First-principles data

- AsGaO<sub>2</sub>S in P4mm: DFT-r2SCAN theoretical smallest direct gap 2.222 eV
- O<sub>4</sub>SnSr<sub>3</sub> in Amm2: DFT-HSE06 theoretical smallest direct gap 2.966 eV
- Al<sub>4</sub>InN<sub>5</sub> in R3m: LAK theoretical smallest direct gap 2.045 eV [measured: Al0.8In0.2N (alloy, P63mc): band gap 4.24 eV (film, along c, 300 K, spectroscopic ellipsometry)]
- In5GaAs6 in P-4m2, on the lattice of In5GaP6: DFT-HSE06 theoretical smallest direct gap 1.131 eV